DFT results

We ran PBEsol on hexagonal Nb4AuGaC2 in P-6m2 and found that its elastic tensor component C33 is 317.1 GPa, its elastic tensor component C44 is 111.9 GPa, its Poisson's ratio (Voigt–Reuss–Hill average) is 0.281, its longitudinal sound velocity vl (polycrystalline) is 6.003 km s⁻¹, its transverse elastic wave velocity in the polycrystal is 3.313 km s⁻¹ and its θD from the mean sound velocity is 451.6 K.
When tetragonal CaPtSiN in P4/nmm is calculated with HSE06, the elastic tensor component C33 is 264.4 GPa, the elastic tensor component C44 is 50.27 GPa, the Poisson's ratio (Voigt–Reuss–Hill average) is 0.301, the longitudinal sound velocity vl (polycrystalline) is 5.485 km s⁻¹, the transverse elastic wave velocity in the polycrystal is 2.928 km s⁻¹ and the θD from the mean sound velocity is 387.3 K.
We ran PBEsol on tetragonal TiMo2N in P4/nmm and found that its elastic tensor component C33 is 509.3 GPa, its elastic tensor component C44 is 99.83 GPa, its Poisson's ratio (Voigt–Reuss–Hill average) is 0.293, its longitudinal sound velocity vl (polycrystalline) is 7.166 km s⁻¹, its transverse elastic wave velocity in the polycrystal is 3.879 km s⁻¹ and its θD from the mean sound velocity is 555.0 K.
We ran PBEsol on La3AlO in P4/mmm and found that its elastic tensor component C33 is 74.85 GPa, its elastic tensor component C44 is 39.14 GPa, its unscreened plasma energy averaged over polarisation directions is 4.287 eV, its in-plane Drude plasma frequency is 4.545 eV, its Drude plasma energy ħω_p along the c axis is 3.717 eV and its ρ × λ (directional average) is 12.67 10⁻¹⁶ Ω m².
When tetragonal ZrTi2InB in P4/mmm is calculated with HSE06, the elastic tensor component C33 is 318.8 GPa, the elastic tensor component C44 is 77.97 GPa, the Poisson's ratio (Voigt–Reuss–Hill average) is 0.199, the longitudinal sound velocity vl (polycrystalline) is 6.682 km s⁻¹, the transverse elastic wave velocity in the polycrystal is 4.096 km s⁻¹ and the θD from the mean sound velocity is 520.4 K.
We ran HISS on tetragonal TaRu3Al2 in P4/mmm and found that its elastic tensor component C33 is 470.0 GPa, its elastic tensor component C44 is 121.5 GPa, its Poisson's ratio (Voigt–Reuss–Hill average) is 0.256, its longitudinal sound velocity vl (polycrystalline) is 6.481 km s⁻¹, its transverse elastic wave velocity in the polycrystal is 3.710 km s⁻¹ and its θD from the mean sound velocity is 510.1 K.
We ran HSE06+D3(BJ) on trigonal Zr2Sn3S10 in P-3m1 and found that its elastic tensor component C33 is 45.51 GPa, its elastic tensor component C44 is 14.23 GPa and its Poisson's ratio (Voigt–Reuss–Hill average) is 0.228.
We ran HSE06 on tetragonal CaZnGe in P4/nmm and found that its elastic tensor component C33 is 95.16 GPa, its elastic tensor component C44 is 39.37 GPa, its Poisson's ratio (Voigt–Reuss–Hill average) is 0.220, its longitudinal sound velocity vl (polycrystalline) is 4.801 km s⁻¹, its transverse elastic wave velocity in the polycrystal is 2.878 km s⁻¹ and its θD from the mean sound velocity is 341.4 K.
We ran PBEsol on trigonal MgAu2ZnGa in P3m1 and found that its elastic tensor component C33 is 217.6 GPa, its elastic tensor component C44 is 9.77 GPa, its Poisson's ratio (Voigt–Reuss–Hill average) is 0.387, its longitudinal sound velocity vl (polycrystalline) is 3.489 km s⁻¹, its transverse elastic wave velocity in the polycrystal is 1.500 km s⁻¹ and its θD from the mean sound velocity is 192.5 K.
We ran HSE06 on tetragonal Hf4RhZn in P4/mmm and found that its elastic tensor component C33 is 165.6 GPa, its elastic tensor component C44 is 81.86 GPa, its Poisson's ratio (Voigt–Reuss–Hill average) is 0.289, its longitudinal sound velocity vl (polycrystalline) is 4.130 km s⁻¹, its transverse elastic wave velocity in the polycrystal is 2.251 km s⁻¹ and its θD from the mean sound velocity is 278.4 K.
When trigonal TiPtS2Se2 in P-3m1 is calculated with LDA, the elastic tensor component C33 is 61.68 GPa, the elastic tensor component C44 is 36.96 GPa and the Poisson's ratio (Voigt–Reuss–Hill average) is 0.222.
When rhombohedral TiW4 in R-3m is calculated with HSE06, the elastic tensor component C33 is 391.2 GPa, the elastic tensor component C44 is 132.1 GPa, the Poisson's ratio (Voigt–Reuss–Hill average) is 0.327, the longitudinal sound velocity vl (polycrystalline) is 5.074 km s⁻¹, the transverse elastic wave velocity in the polycrystal is 2.575 km s⁻¹ and the θD from the mean sound velocity is 342.9 K.
We ran r²SCAN on WC-type NbN in P-6m2 (at 7.5 GPa) and found that its elastic tensor component C33 is 859.4 GPa, its elastic tensor component C44 is 244.2 GPa, its Poisson's ratio (Voigt–Reuss–Hill average) is 0.230, its longitudinal sound velocity vl (polycrystalline) is 9.045 km s⁻¹, its transverse elastic wave velocity in the polycrystal is 5.359 km s⁻¹ and its θD from the mean sound velocity is 803.7 K. Measurements on NbN (hexagonal epsilon-NbN, P63/mmc) at ambient pressure find a Poisson's ratio of 0.272 (ceramic, 300 K, ultrasonic interferometry), a longitudinal speed of sound of 8.77 km/s (ceramic, 300 K, ultrasonic interferometry), a transverse speed of sound of 4.91 km/s (ceramic, 300 K, ultrasonic interferometry) and a Debye temperature of 738 K (ceramic, 300 K, from elastic constants, ultrasonic interferometry).
We ran PBEsol on HfVN2 in P-6 and found that its elastic tensor component C33 is 758.1 GPa, its elastic tensor component C44 is 147.3 GPa, its Poisson's ratio (Voigt–Reuss–Hill average) is 0.247, its longitudinal sound velocity vl (polycrystalline) is 6.999 km s⁻¹, its transverse elastic wave velocity in the polycrystal is 4.057 km s⁻¹ and its θD from the mean sound velocity is 620.8 K.
We ran rVV10 on trigonal TaReS3Te in P3m1 and found that its elastic tensor component C33 is 69.75 GPa, its elastic tensor component C44 is 12.26 GPa and its Poisson's ratio (Voigt–Reuss–Hill average) is 0.284.
We ran PBEsol on trigonal SrAl2Ge2O8 in P-3 and found that its elastic tensor component C33 is 127.4 GPa, its elastic tensor component C44 is 28.35 GPa, its Poisson's ratio (Voigt–Reuss–Hill average) is 0.325, its longitudinal sound velocity vl (polycrystalline) is 6.097 km s⁻¹, its transverse elastic wave velocity in the polycrystal is 3.103 km s⁻¹ and its θD from the mean sound velocity is 423.5 K.
When hexagonal Ti4GaSn in P-6m2 is calculated with HSE06, the elastic tensor component C33 is 264.9 GPa, the elastic tensor component C44 is 70.71 GPa, the Poisson's ratio (Voigt–Reuss–Hill average) is 0.267, the longitudinal sound velocity vl (polycrystalline) is 6.060 km s⁻¹, the transverse elastic wave velocity in the polycrystal is 3.415 km s⁻¹ and the θD from the mean sound velocity is 439.9 K.
We ran rVV10 on trigonal TiSnTaSe6 in P3m1 and found that its elastic tensor component C33 is 44.85 GPa, its elastic tensor component C44 is 10.37 GPa and its Poisson's ratio (Voigt–Reuss–Hill average) is 0.266.
We ran PBEsol on tetragonal Ta4MoPd in P4/mmm and found that its elastic tensor component C33 is 266.6 GPa, its elastic tensor component C44 is 84.77 GPa, its unscreened plasma energy averaged over polarisation directions is 4.877 eV, its in-plane Drude plasma frequency is 5.092 eV, its Drude plasma energy ħω_p along the c axis is 4.417 eV and its ρ × λ (directional average) is 9.866 10⁻¹⁶ Ω m².
When tetragonal BaSrPt in I4mm is calculated with HSE06, the elastic tensor component C33 is 37.00 GPa, the elastic tensor component C44 is 6.76 GPa, the Poisson's ratio (Voigt–Reuss–Hill average) is 0.302, the longitudinal sound velocity vl (polycrystalline) is 2.450 km s⁻¹, the transverse elastic wave velocity in the polycrystal is 1.305 km s⁻¹ and the θD from the mean sound velocity is 130.6 K.
When rhombohedral Nb2V3Ni in R-3m is calculated with PBEsol, the elastic tensor component C33 is 363.6 GPa, the elastic tensor component C44 is 72.39 GPa, the Poisson's ratio (Voigt–Reuss–Hill average) is 0.333, the longitudinal sound velocity vl (polycrystalline) is 6.305 km s⁻¹, the transverse elastic wave velocity in the polycrystal is 3.152 km s⁻¹ and the θD from the mean sound velocity is 435.2 K.
We ran PBEsol on Ti3TaMoAl in I4/mmm and found that its elastic tensor component C33 is 207.1 GPa, its elastic tensor component C44 is 52.79 GPa, its Poisson's ratio (Voigt–Reuss–Hill average) is 0.356, its longitudinal sound velocity vl (polycrystalline) is 5.205 km s⁻¹, its transverse elastic wave velocity in the polycrystal is 2.460 km s⁻¹ and its θD from the mean sound velocity is 326.3 K.
When tetragonal WIr4Al5 in P4/mmm is calculated with PBEsol, the elastic tensor component C33 is 318.5 GPa, the elastic tensor component C44 is 145.2 GPa, the Poisson's ratio (Voigt–Reuss–Hill average) is 0.308, the longitudinal sound velocity vl (polycrystalline) is 5.316 km s⁻¹, the transverse elastic wave velocity in the polycrystal is 2.802 km s⁻¹ and the θD from the mean sound velocity is 390.1 K.
When HfTiCu4In2 in P4/mmm is calculated with HSE06, the elastic tensor component C33 is 166.8 GPa, the elastic tensor component C44 is 89.09 GPa, the Poisson's ratio (Voigt–Reuss–Hill average) is 0.289, the longitudinal sound velocity vl (polycrystalline) is 4.713 km s⁻¹, the transverse elastic wave velocity in the polycrystal is 2.569 km s⁻¹ and the θD from the mean sound velocity is 340.8 K.